First-principles data

rhombohedral CaThP2 in R-3m, No. 166 by HSE06 -> calculated E_g 0.8 eV
monoclinic Ca2Pd3Ga2 in C2/m, No. 12 by r2SCAN -> ω_p 4.25 eV, v_F,rms 5.80 ×10⁵ m/s, figure of merit ρ_0λ 16.8 ×10⁻¹⁶ Ω m², minimum plasma frequency 3.22 eV, largest principal value of ω_p 4.73 eV, resistivity–mean free path product along the best axis 14.1 ×10⁻¹⁶ Ω m²
cubic Y2Rh6Si in Fm-3m, No. 225 by r2SCAN -> shear modulus 53.8 GPa, tensile modulus 146 GPa, Poisson's ratio 0.36, ρ_calc 9.26 g/cm³, incompressibility K 176 GPa, universal anisotropy 0.30
orthorhombic AsClF2 in Ama2, No. 40 by r2SCAN -> r2SCAN-calculated gap in the absence of spin-orbit effects 4.70 eV
triclinic C9H10HoNO9 in P-1, No. 2 by r²SCAN+rVV10 -> effective hole mass 19° away from the [110] direction 40 m_e, effective hole mass 10° away from the [1−10] direction 47 m_e
monoclinic Cs6Au5H in C2/m, No. 12 by r2SCAN -> convex hull distance ΔE_hull 64 meV/atom, cohesive energy per atom 2.25 eV atom⁻¹, ρ_calc 5.41 g/cm³, SOC-corrected formation energy -0.232 eV atom⁻¹
rhombohedral Ba2CaNi3F12 in R-3m, No. 166 by HSE06 -> calculated smallest direct gap 6.23 eV
trigonal CaPdF6 in P-31c, No. 163 by r2SCAN -> average volume per atom 14 Å³ per atom; vs expt.: CaPdF6 (R-3): volume 14.18 Å³/atom (diffraction)